Calculated properties

compound & space group & case & method & remark & result & lab value \\
\hline
NiRuCu2 & I4/mmm & - & GGA-PBEsol & - & net magnetic moment 0.45 μB/atom & - \\
cubic zirconium carbide & - & pressure: 16 GPa & GGA-PBE & - & density of states within about 0.2 eV of the Fermi level 0.147 states/eV per atom & - \\
alpha-potassium bifluoride & - & - & GGA-PBEsol & - & elastic constant C33 48.63 GPa; elastic constant C44 11.19 GPa; Poisson's ratio (Hill average) 0.280; longitudinal speed of sound in a polycrystal 4.487 km/s; transverse speed of sound in a polycrystal 2.480 km/s; elastic Debye temperature 347.5 K & - \\
AlAg$_{3}$ & Fm$\bar{3}$m, no. 225 & - & GGA-PBEsol & - & density of states within about 0.2 eV of the Fermi level 0.265 states/eV per atom; mean Fermi velocity 13.37 10⁵ m/s & - \\
2H-zinc sulfide & - & uniaxial strain ε = +0.5% along [0001] & PET-OMat-S (machine-learned potential) & - & volume 20.3 Å³/atom & unstrained ZnS (P63mc): volume 19.81 Å³/atom (diffraction) \\
WMoGe & P3m1 & - & PET-OMat-S (machine-learned potential) & without LO-TO splitting & highest zone-center phonon frequency 231 cm-1 & - \\
alpha-magnesium & - & - & AM05 & - & volume 22.6 Å³/atom & volume 23.24 Å³/atom (diffraction) \\
rock salt beryllium oxide & - & - & HSEsol & - & computed band gap 10.22 eV & BeO (P63mc): band gap 10.5 eV \\
cubic cadmium telluride & F$\bar{4}$3m, no. 216 & (111) biaxial strain, ε = +0.75% & r²SCAN+D3(BJ) & - & volume 35.0 Å³/atom & unstrained CdTe (F-43m): volume 34.01 Å³/atom (diffraction) \\
tetragonal platinum(II) sulfide & - & uniaxial strain ε = +1% along [001] & GGA-PBEsol & - & shear modulus (Hill average) 34.68 GPa; Young's modulus (Hill average) 96.51 GPa; elastic constant C11 208.6 GPa; elastic constant C12 65.80 GPa; elastic constant C13 138.2 GPa & - \\
PbSnTe$_{2}$ & P4/mmm, no. 123 & - & PET-OMAD-S (machine-learned potential) & - & bulk modulus 43 GPa & - \\
MoNbCN & P3m1, no. 156 & - & PET-OMat-S (machine-learned potential) & - & elastic constant C44 189.7 GPa; Poisson's ratio (Hill average) 0.267; longitudinal speed of sound in a polycrystal 8.034 km/s; transverse speed of sound in a polycrystal 4.531 km/s; elastic Debye temperature 676.7 K & - \\